Computed values

Compound, Symmetry, Method, Result, experiment
β-HfB2O5, -, LAK, lattice constant a 4.408 Å; lattice constant b 6.938 Å; lattice constant c 9.006 Å; cell angle β 90.72 degrees, "a = 4.384, b = 6.905, c = 8.973 Å (X-ray diffraction, on the paper's own axes)"
CaTe2O5, P21/c, HSEsol, lattice constant a 9.381 Å; lattice constant b 5.684 Å; lattice constant c 10.957 Å; cell angle β 114.69 degrees, -
rhombohedral potassium iodate, -, r²SCAN0, lattice constant a 6.257 Å; lattice constant c 7.808 Å, -
niobium iron antimonide half-Heusler, -, rVV10, lattice constant a 6.005 Å, "a = 5.95 Å (half-Heusler, ceramic)"